Computed values

Crystal & Space group & Theory & Computed E$_g$ [eV] & lab value \\
\hline
Tl$_4$Pd$_4$Ba$_3$ & Immm, No. 71 & r²SCAN & 0.0 & - \\
CaB$_2$C$_6$ & Fmm2, No. 42 & HSE & 1.0 & - \\
In$_{12}$SrO$_{19}$ & P6$_3$/mmc, No. 194 & HSE & 1.8 & - \\
PtK$_2$Se$_2$ & Immm, No. 71 & r²SCAN+rVV10 & 1.2 & - \\
AgGaTe2 & I-42d & HSE & 1.2 & band gap = 1.36 eV \\
Al$_5$NbTi$_2$ & I4/mmm, No. 139 & r²SCAN & 0.0 & - \\
HgGe$_2$Bi$_2$ & I4/mmm, No. 139 & r²SCAN+rVV10 & 0.0 & - \\
Ba3SiO5 & I4/mcm & HSE & 5.0 & - \\
Tl$_3$GeTe$_3$ & P$\bar{1}$, No. 2 & HSE & 1.0 & - \\
Sr2V3O9 & Cc & HSE & 3.1 & - \\
Zn$_2$MgTe$_3$ & Cc, No. 9 & G0W0 with spin-orbit coupling & 2.7 & - \\
Ba$_2$TeF$_2$ & I4/mmm, No. 139 & HSE & 3.2 & - \\